- ZnRuNb2 in P4/mmm, no. 123: DFT-LDA mean atomic volume 15.3 Å3/atom
- AlAgSe2 in P-4m2, no. 115, +2.4% (001) biaxial strain: GGA-PBEsol E(ε) − E(0) 4.389 meV atom⁻¹, mean in-plane stress (negative in compression) 1.328 GPa
- Cd3S2Se in Immm, no. 71, pressurized to 1.5 GPa: GGA-PBEsol (remark: without LO-TO splitting) highest Γ-point phonon frequency 244 1/cm
- TaLiO2 in P63/mmc, no. 194: HSE theoretical bandgap 2.72 eV
- Zn3CdSeTe3 in Amm2, no. 38, +1% (010) biaxial strain: Stillinger-Weber (force field) mean atomic volume 28.6 Å3/atom
- wurtzite MgTe, -3% strain along [11-20], no Poisson relaxation: BLYP (remark: without LO-TO splitting) highest Γ-point phonon frequency 261 1/cm
- Mn2SnSe4 in P2/m: GGA-PBEsol (remark: doubtful: it relaxed to a cell whose proportions differ from the given one's by over 8%) electronic density of states near the Fermi level (within about 0.2 eV) 0.254 states/eV per atom, Hill-averaged shear modulus GH 31.12 GPa, E_VRH 77.17 GPa, max. atomic spin moment ms 4.104 μB, Poisson's ratio (Hill) 0.240, isotropic aggregate VP 3.881 km/s
- GaFeCo2 in P4/mmm, no. 123: HSE magnetic moment per atom 1.45 μB/atom [observed: GaFeCo2 (Fm-3m): saturation moment per atom 1.292 μB]
- Cs2RuBr2Cl4 in I4/mmm: GGA-PBEsol magnetic moment per atom 0.22 μB/atom
- BiAg3 in Pmmn, no. 59: GGA-PBEsol formation energy per atom 0.05 eV/atom
- t-ZrO2: GGA-PBEsol second-order elastic constant C33 311.5 GPa, second-order elastic constant C44 34.17 GPa, Poisson's ratio (Hill) 0.322, isotropic aggregate VP 6.905 km/s, vt (polycrystal) 3.536 km/s, elastic Debye temperature θD 528.7 K [observed: Poisson's ratio 0.31 (298 K, partially stabilised with 3 mol% Y2O3); ZrO2 (phase not stated): longitudinal speed of sound 7020 m/s, or 7.02 km/s (ceramic, sample density 5.70 g/cm3), transverse speed of sound 3660 m/s (ceramic, sample density 5.70 g/cm3)]
- Au4Nb in C2/m, no. 12: BEEF-vdW electronic density of states near the Fermi level (within about 0.4 eV) 0.832 states/eV per atom
- TiZrInGa in P4mm: OFR2 formation energy per atom -0.42 eV/atom
- Zn3BeTe4 in P-43m, no. 215, -1.5% (001) biaxial strain: BLYP+D3(BJ)-ATM mean atomic volume 26.1 Å3/atom
- SnSi2Ge2O9 in C2, no. 5: HSE formation energy per atom -2.09 eV/atom
- SnS in I4/m, no. 87: GGA-PBEsol theoretical bandgap 0.68 eV [observed: SnS (Pnma): band gap 1.07 eV]